Computed values

Mg5Rh6Bi in C2/m, monoclinic, neutral Va_Mg center (site 1 of 3), 36-atom cell by r2SCAN meta-GGA => mean outward shift of the defect site's first shell of neighbours -0.030 Å, largest shift of a host atom 0.064 Å
Mn7FePd6Ni2 in C2 by HSE06 hybrid DFT (remark: not the ground state) => net magnetic moment 2.28 μB per atom
SrLa2S2F4 in I4/mmm, tetragonal by SevenNet-l3i5 (machine-learned potential) => volume 18.3 Å³ per atom
Na2TlSbI6 in R3, rhombohedral, neutral Va_Na center (site 1 of 2), 30-atom cell by HISS (remark: doubtful) => net spin moment of the cell 0.500 μB, largest spin moment on one atom 0.115 μB
rock-salt TiC in Fm-3m, Re substituting for Ti, 12.5% Re by LDA (VWN) => density of states within about 0.4 eV of the Fermi level 0.347 states/eV per atom
Ba2CaCu2ZnO6 in P4/mmm, tetragonal, neutral Va_O center (5-fold site), 48-atom cell, from the pure elements by MACE-MPA-0 (machine-learned potential) => formation energy 3.69 eV
In2MnNiO6 in P21/c, (010) surface, 10.6 Å film by HSEsol => ionization potential 7.27 eV
Au4Mg2SiGeS6Se2 in Cm, monoclinic by r2SCAN meta-GGA => hole mass (harmonic mean over directions) 0.505 m_e, energy of mixing from Au2MgSiS3Se and Au2MgGeS3Se in the Cm structure 0.595 meV/atom
V4Rh4Co in I4/mmm, tetragonal by r2SCAN meta-GGA => density of states within about 0.2 eV of the Fermi level 0.954 states/eV per atom
La2VPt3Si4 in P-4m2, tetragonal by PBEsol+DMFT => largest lasting moment of a d shell in the paramagnet 1.569 μB, largest instantaneous moment of a d shell 2.419 μB
double perovskite Ba2CdTeO6 by HISS+SOC => calculated smallest direct gap 4.009 eV [measured: Ba2CdTeO6 (I4/m): band gap = 3.3 eV (powder, diffuse reflectance)]
TlIO4 in I41/a, (100) surface, 8.8 Å film by HSE06 hybrid DFT => calculated band gap 3.72 eV
La3CuSiS7 in P63, In substituting for Si, 1 in 4 by HSE06 hybrid DFT => calculated widest gap near the Fermi level 2.664 eV, calculated gap between filled and empty levels 0.000 eV
NaTlO2 in P6_3/mmc, hexagonal by DFT-LDA => calculated widest gap near the Fermi level 0.516 eV, calculated gap between filled and empty levels 0.516 eV
RbZnP in P-6m2, hexagonal, Ge_P center, 1 in 12 by r²SCAN+D3(BJ) (remark: doubtful) => substitution energy 1.90 eV
MgNi5, slab cut parallel to the (010) plane, about 11 Å thick, with Au for the outermost Ni by r2SCAN meta-GGA => net magnetic moment 0.23 μB per atom
LaIrAs2(11-20) surface in R-3m, rhombohedral, 4.1 Å film by r²SCAN+SOC => work function 3.62 eV
Sc5MnCu4(110) surface in P4/mmm, tetragonal, 6.7 Å film by r²SCAN+rVV10 => density of states within about 0.2 eV of the Fermi level 0.891 states/eV per atom, largest spin moment on one atom 3.833 μB
Cd4SSe2Te in I-42m, (100) surface, 15.3 Å film by DFT (PBEsol) (remark: doubtful: the cell's symmetry or starting geometry may have kept it from a lower structure) => calculated smallest direct gap 0.516 eV
6H-BaFeO3 in P6_3/mmc, hexagonal, neutral Va_O center (site 1 of 2), 30-atom cell by r2SCAN meta-GGA => mean outward shift of the defect site's first shell of neighbours 0.124 Å, largest shift of a host atom 0.147 Å
ZrCuSiP in P4/nmm, tetragonal, neutral Va_Si center, 32-atom cell by r2SCAN meta-GGA => mean outward shift of the defect site's first shell of neighbours 0.015 Å, largest shift of a host atom 0.055 Å
Ta2Nb5(0001) surface in R-3m, rhombohedral, 6.6 Å film by MACE-MPA-0 (machine-learned potential) => surface energy 2.73 J/m²
palmierite-type Ba3Nb2O8 in R-3m, Zr substituting for Ba (4-fold site), 1 in 6 by EV93 => largest spin moment on one atom 0.824 μB
SnSi5 in Cmc2_1, orthorhombic, neutral Li_i center, 36-atom cell by OFR2 => density of states within about 0.4 eV of the Fermi level 0.174 states/eV per atom